Calculated properties

According to PET-OMat-S (machine-learned potential), ZnTe (R3m) has a volume of 29.5 Å³ per atom. When ZnTe (F-43m) is measured, the volume is 28.08 Å³/atom (diffraction).